Computed values

With PBE, we obtain for orthorhombic SnSi2 (Imm2) a V/N of 25 Å3/atom.
Experiment gives unstrained WS2 (P63/mmc) a volume of 17.68 Å³/atom (diffraction). With PET-OMat-S+D3(BJ) (machine-learned potential), we obtain for hexagonal tungsten(IV) sulfide (WS2) (P63/mmc) (under biaxial strain of -3% in the (0001) plane) a V/N of 17 Å3/atom.
With PBEsol, we obtain for triclinic Zn4SnGeSi2N8 (P1) a V/N of 11 Å3/atom.
With PBE+D3(BJ), we obtain for trigonal NbReS3Te (P3m1) a V/N of 19 Å3/atom.
Calculations on B20 cobalt monosilicide (+1% [001] uniaxial strain) with MACE-MPA-0 (machine-learned potential) yield a V/N of 11 Å3/atom.
With PET-MAD-S 1.6 (machine-learned potential), we obtain for trigonal Al2NP (P3m1) (under biaxial strain of -1% in the (0001) plane) a V/N of 15 Å3/atom.
When MgAg (Pm-3m) is measured, the volume is 18.00 Å³/atom (diffraction). With PET-MAD-S 1.6 (machine-learned potential), we obtain for orthorhombic MgAg (Cmcm) a V/N of 19 Å3/atom.
Experimentally, unstrained CaS (Fm-3m) has a volume of 23.03 Å³/atom (diffraction). With optB88-vdW, we obtain for rock-salt calcium monosulfide (Fm-3m) (under biaxial strain of +1.5% in the (001) plane) a V/N of 24 Å3/atom.
When ZnV2O6 (C2) at ambient pressure is measured, the volume is 11.07 Å³/atom (diffraction). Calculations on brannerite-type ZnV2O6 (C2/m) (at 4 GPa) with PBEsol yield a V/N of 10 Å3/atom.
In the lab, KCl (Fm-3m) shows a volume of 31.15 Å³/atom (diffraction). With PBEsol+SOC, we obtain for sylvite (muriate of potash) a V/N of 31 Å3/atom.
In experiments on unstrained Ta2C (P-3m1), the volume is 13.77 Å³/atom (293 K, diffraction). Calculations on α-ditantalum carbide (under biaxial strain of -1% in the (0001) plane) with SevenNet-0 (machine-learned potential) yield a V/N of 14 Å3/atom.
With PET-MAD-S 1.6 (machine-learned potential), we obtain for cubic cesium hexabromostannate(IV) (Cs2SnBr6) (Fm-3m) a V/N of 36 Å3/atom.
Experiment gives PbTiO3 (P4mm) a volume of 12.66 Å³/atom (90 K, diffraction). With PBE, we obtain for tetragonal perovskite lead(II) titanate a V/N of 14 Å3/atom.
With PBE, we obtain for trigonal HfSi3C2Ge2 (P3m1) a V/N of 15 Å3/atom.
With PET-OMat-S (machine-learned potential), we obtain for rhombohedral VFeO3 (R3) a V/N of 11 Å3/atom.
Calculations on tetragonal WRuN (P4/nmm) (+2.4% [100] uniaxial strain) with PET-OMat-S (machine-learned potential) yield a V/N of 12 Å3/atom.